{"formula": "ZrAu2", "sg": "No. 139", "xc": "BLYP", "mean atomic volume [Å3/atom]": 20.2}
{"formula": "InF3 (indium fluoride)", "sg": "No. 167", "measured": "volume 15.19 Å³/atom (diffraction)", "xc": "PBEsol", "mean atomic volume [Å3/atom]": 15.3}